First-principles data

Formula  Symmetry  System  Theory  Result  measured
hexagonal N6NbTa4V  P-6  -  r²SCAN  a 5.174 Å; unit-cell edge length c 5.747 Å; volumetric mass density 11.86 g cm⁻³; average nearest-neighbor distance ⟨dNN⟩ 2.068 Å; shortest V–neighbor distance in the first coordination shell 2.127 Å; distance from V to its farthest first-shell neighbor 2.127 Å  -
hexagonal LaO3Sc  P63/mmc  [0001] axis strained uniaxially by +1%  GGA-PBEsol  a 3.725 Å; unit-cell edge length c 12.35 Å; volumetric mass density 5.191 g cm⁻³; average nearest-neighbor distance ⟨dNN⟩ 2.127 Å; shortest Sc–neighbor distance in the first coordination shell 2.030 Å; distance from Sc to its farthest first-shell neighbor 2.150 Å  unstrained LaO3Sc (perovskite, Pnma): density = 5.786 g/cm³ (from unit-cell volume)
theta-Al2O3  -  [001] axis strained uniaxially by -2%  GGA-PBEsol  a 11.93 Å; unit cell dimension b 2.920 Å; unit-cell edge length c 5.524 Å; volumetric mass density 3.619 g cm⁻³; average nearest-neighbor distance ⟨dNN⟩ 1.784 Å; shortest O–neighbor distance in the first coordination shell 1.750 Å  Al2O3 (C2/m): a = 11.795, b = 2.91, c = 5.621 Å (powder, diffraction structure refinement, on the paper's own axes); unstrained Al2O3 (θ, C2/m): density = 3600 kg/m³ (approximate value)
Ba2ZrSnO6  P4/mmm  -  GGA-PBE  a 4.224 Å; unit-cell edge length c 8.377 Å; volumetric mass density 6.451 g cm⁻³; average nearest-neighbor distance ⟨dNN⟩ 2.270 Å  -
trigonal ordered W0.5Mo0.5S0.5Se1.5  P3m1  -  PBE+D3(BJ)  a 3.245 Å; unit-cell edge length c 12.60 Å; volumetric mass density 7.929 g cm⁻³; average nearest-neighbor distance ⟨dNN⟩ 2.490 Å; shortest Se–neighbor distance in the first coordination shell 2.520 Å; distance from Se to its farthest first-shell neighbor 2.537 Å  -
monoclinic ordered Si0.5Sn0.5  Cm  -  GGA-PBEsol  a 14.04 Å; unit cell dimension b 4.215 Å; unit-cell edge length c 7.338 Å; volumetric mass density 4.556 g cm⁻³; average nearest-neighbor distance ⟨dNN⟩ 2.480 Å; cell angle beta (conventional cell) 99.85 degrees  -
NiAs-type AsCr  -  -  GGA-PBEsol  a 3.584 Å; unit-cell edge length c 5.534 Å; volumetric mass density 6.845 g cm⁻³; average nearest-neighbor distance ⟨dNN⟩ 2.489 Å  AsCr (B31 (MnP type), Pnma): density = 6.81 g/cm³
rhombohedral CuNi2Sn  R3m  (0001)-plane biaxial strain: -1%  GGA-PBEsol  a 4.120 Å; unit-cell edge length c 20.76 Å; volumetric mass density 9.786 g cm⁻³; average nearest-neighbor distance ⟨dNN⟩ 2.525 Å; shortest Ni–neighbor distance in the first coordination shell 2.513 Å; distance from Ni to its farthest first-shell neighbor 2.957 Å  -
Sr2MgGe2O7  P-421m  -0.5% uniaxial strain along [001]  r²SCAN  a 8.191 Å; unit-cell edge length c 5.299 Å; volumetric mass density 4.268 g cm⁻³; average nearest-neighbor distance ⟨dNN⟩ 1.902 Å; shortest O–neighbor distance in the first coordination shell 1.730 Å; distance from O to its farthest first-shell neighbor 1.936 Å  -
orthorhombic ordered Mo0.75W0.25S2  Imm2  -  PBE+D3(BJ)  a 3.150 Å; unit cell dimension b 24.18 Å; unit-cell edge length c 5.457 Å; volumetric mass density 5.817 g cm⁻³; average nearest-neighbor distance ⟨dNN⟩ 2.400 Å  -
Ag2CoInF7  Imma  -  PBE+U  a 7.619 Å; unit cell dimension b 10.85 Å; unit-cell edge length c 8.033 Å  a = 7.544, b = 10.72, c = 7.851 Å (powder, on the paper's own axes)
tetragonal Cl5Cs3Zn  I4/mcm  [110] axis strained uniaxially by +1.5%  GGA-PBEsol  a 9.200 Å; unit-cell edge length c 14.25 Å; volumetric mass density 3.533 g cm⁻³; average nearest-neighbor distance ⟨dNN⟩ 2.781 Å; shortest Zn–neighbor distance in the first coordination shell 2.254 Å; distance from Zn to its farthest first-shell neighbor 2.256 Å  unstrained Cl5Cs3Zn (I4/mcm): a = 9.242, c = 14.493 Å (292 K, diffraction)